Computed values

r2SCAN meta-GGA gives neodymium dititanate (Nd₂Ti₂O₇) [Fd-3m] a cell volume per atom of 13 Å^3/atom. In the lab, Nd2Ti2O7 (P21) shows a volume of 12.25 Å³/atom (diffraction).

GGA-PBE gives the (111) surface of AgPt₂ [Fd-3m] a surface energy σ of 1.2 J/m².

r2SCAN+rVV10 gives the (110) surface of inverse perovskite SnCa₃O an ionization energy of 1.9 eV.

r2SCAN+rVV10 predicts that the (111) surface of NiIn2 [Fm-3m] (no spin) has a vacuum work function of 4.3 eV.

r2SCAN+rVV10 predicts that the (100) surface of RuThSi₃ [I4mm] has a vacuum work function of 4.1 eV.

r2SCAN meta-GGA predicts that the (110) surface of primitive tetragonal Rh₄YB₄ has a surface energy σ of 1.9 J/m².

r2SCAN+rVV10 predicts that the (100) surface of BeCsBN₂ [Pmc2₁] has a surface energy σ of 0.3 J/m².

VASP (PBEsol, Makov-Payne) predicts that threefold oxygen vacancy next to both dopants in (Ta, La) co-doped HfO₂ at Δμ(O) = −3 eV has a trap depth of the first electron of 1.46 eV, a structural relaxation energy associated with the first electron of 1.09 eV, a U (correlation energy) of 0.323 eV and an E_bind of 1.07 eV.

PBE-D3(BJ) predicts that SiGeO₄ in the laumontite (LAU) framework at 3 bar and 258 K has a lattice energy relative to the quartz form of 17.8 kJ/mol per T.

r2SCAN meta-GGA gives Pd₄Y₂SrBa [Pmm2] a ρ of 6.63 g/cm³, a cohesive energy (E_coh) of 4.29 eV per atom and an electronic density of states at the Fermi level N(E_F) of 0.59 per eV per atom.

r2SCAN meta-GGA predicts that the (100) surface of thorium monotelluride (ThTe) [Fm-3m] has a surface energy σ of 0.5 J/m².

r2SCAN meta-GGA gives ZnK₃H₅ [I4/mcm] a cell volume per atom of 17 Å^3/atom. In the lab, it shows a volume of 17.83 Å³/atom (diffraction).